According to HSE06 hybrid DFT, a 2D slab of ordered Ge0.5Sn0.5Se2 has a calculated direct band gap of 0.998 eV.

At the GLLB-SC level, MgO in Fm-3m, #225 (+1.5% uniaxial strain along [110], other dimensions held) shows a directionally averaged hole effective mass (harmonic mean) of 1.095 m0.

At the SevenNet-0 (machine-learned potential) level, SrGeTeO6 in P312, #149 shows a volume of 14.0 Å³ per atom. When it is measured, the volume is 13.34 Å³/atom (diffraction).

According to r2SCAN meta-GGA, Hf2CSi in Pmmn, #59 has a volume of 15.7 Å³ per atom.

At the PET-OMat-S (machine-learned potential) level, corundum-type V2O3 (+1% uniaxial strain along [1-100]) shows a volume of 10.8 Å³ per atom. When unstrained V2O3 (R-3c) is measured, the volume is 9.88 Å³/atom (diffraction).

According to DFT-LDA, Li2FeTe2 in P-4m2 (+1% biaxial strain in the (001) plane) (remark: not the ground state) has a net magnetic moment μ of 0.80 μB per atom.

At the DFT-LDA level, Sc2YAlN4 in C2/m, #12 shows a volume of 11.1 Å³ per atom.

According to GFN1-xTB (tight binding), 2H-NbS2 in P63/mmc (at 2 GPa) has a N(E) within ~0.2 eV of EF of 1.402 states/eV per atom.

According to DFT (PBEsol), Hf2TaNi2Si3 in Cm, #8 (-2.4% biaxial strain in the (001) plane) has a volume of 14.0 Å³ per atom.

At the DFT (PBEsol) level, a 2D slab of ScGeInTe4 shows a mean nearest-neighbour (NN) spacing of 2.829 Å, a vertical height h between the lowest and highest atoms of 11.01 Å, a lattice parameter a of 4.038 Å and a mean bond length between the In site and its 6 nearest neighbours of 2.999 Å.

At the rev-vdW-DF2 level, WMoSe4 in P-3m1 shows a calculated density of 8.021 g/cm3, a mean nearest-neighbour (NN) spacing of 2.543 Å, a lattice parameter a of 3.302 Å, a c-axis lattice parameter of 26.11 Å and a mean bond length between the Se site and its 3 nearest neighbours of 2.543 Å.

At the DFT (PBEsol) level, Ag2H2OS in Pm, #6 shows a formation energy per atom of -0.27 eV/atom.